tetragonal H4Pb2CuO4Br2 (P4mm, no. 99) by PBEsol -> total magnetic moment per atom 0.08 μB per atom
orthorhombic TiNiTaCo6Al3 (Pmm2, no. 25) by PBEsol -> total magnetic moment per atom 0.28 μB per atom
EuTiO3 (I4/mcm) by HSE06 -> total magnetic moment per atom 1.40 μB per atom; vs experimental value: saturation moment per atom = 1.346 μB (perovskite, slightly tetragonal at low temperature, powder, SQUID magnetometry)
orthorhombic CoPt2Ni (Pmmm, no. 47) by PW91 -> total magnetic moment per atom 0.83 μB per atom
L10 NiPt by PBEsol -> total magnetic moment per atom 0.52 μB per atom; vs experimental value: Ni0.5Pt0.5 (alloy, Fm-3m): saturation moment per atom = 0.22 μB (average moment per atom)
Heusler MnNi2In by PBEsol -> total magnetic moment per atom 1.06 μB per atom; vs experimental value: saturation moment per atom = 1.1 μB
trigonal Mn9Ag2IrN3 (P-3m1, no. 164) by PBE+rVV10L -> total magnetic moment per atom 1.93 μB per atom
FeCo, (110) thin film, t ≈ 10 Å, outermost Co atoms replaced with Mn by PBEsol -> total magnetic moment per atom 2.43 μB per atom
Ge2WCrTe6 (R3), sheet, 2 layers by vdW-DF-cx -> total magnetic moment per atom 0.26 μB per atom
monoclinic Co3FeNi2P4 (Pm, no. 6) by r²SCAN -> total magnetic moment per atom 0.07 μB per atom
tetragonal TiBrCl (P4/nmm, no. 129) by PBEsol -> total magnetic moment per atom 0.67 μB per atom
tetragonal rutile VO2 by LDA -> total magnetic moment per atom 0.29 μB per atom
rhombohedral PdNi (R-3m, no. 166), (11-20) surface, thickness t = 8.0 Å by PBEsol -> total magnetic moment per atom 0.56 μB per atom
Mn3CuN (R-3m) by PBE (remark: not the ground state) -> total magnetic moment per atom 1.00 μB per atom
cubic CuAl2O4 (Fd-3m, no. 227) by LDA -> total magnetic moment per atom 0.14 μB per atom
orthorhombic NiCuO4 (Imma, no. 74), (110) surface, thickness t = 6.0 Å by PBEsol -> total magnetic moment per atom 0.17 μB per atom
tetragonal FeCoPd (I4mm, no. 107), (100) surface, thickness t = 7.2 Å by PBE -> total magnetic moment per atom 1.74 μB per atom
Fe, (110) thin film, around 10 Å in thickness by PBEsol -> total magnetic moment per atom 2.40 μB per atom
tetragonal LiMnAs (P4/nmm, no. 129), (100) surface, thickness t = 3.8 Å by r²SCAN (remark: not the ground state) -> total magnetic moment per atom 1.26 μB per atom
orthorhombic FeNiB (Ima2, no. 46) by LDA -> total magnetic moment per atom 0.59 μB per atom
full-Heusler MnNi2Sb, (110) surface, thickness t = 8.4 Å by r2SCAN+rVV10 -> total magnetic moment per atom 1.13 μB per atom
FePt2Hg (P4/mmm), (110) surface, 4.1 Å film by PBE -> total magnetic moment per atom 0.99 μB per atom
monoclinic HfVTe4 (P2/m, no. 10), two-dimensional structure, N = 2 layers by LDA -> total magnetic moment per atom 0.21 μB per atom
trigonal MnFe2 (P-3m1, no. 164), (0001) surface, thickness t = 4.9 Å by PBE -> total magnetic moment per atom 1.58 μB per atom
orthorhombic Co3NiCu (Imm2, no. 44) by PBE -> total magnetic moment per atom 1.09 μB per atom
orthorhombic TiVO4 (Cmmm, no. 65), (010) surface, thickness t = 9.8 Å by LDA -> total magnetic moment per atom 0.17 μB per atom
MnP, (001) film, about 9 Å thick by PW91 -> total magnetic moment per atom 0.91 μB per atom
MnFePdNi (P4mm), (110) surface, 5.7 Å film by optB88-vdW -> total magnetic moment per atom 1.96 μB per atom
Sr3ZrTiRuO9 (P3m1) by r²SCAN -> total magnetic moment per atom 0.13 μB per atom
CoPt (R-3m) by LDA -> total magnetic moment per atom 1.04 μB per atom; vs experimental value: CoPt (tetragonal, P4/mmm): saturation moment per atom = 1.18 μB
Cu3Au-type VPt3, (111) surface, thickness t = 8.9 Å by PBE -> total magnetic moment per atom 0.21 μB per atom
MnZnS2, (110) film, about 7 Å thick ({100} on the underlying cubic axes), with Sn for the outermost Mn by LDA -> total magnetic moment per atom 0.37 μB per atom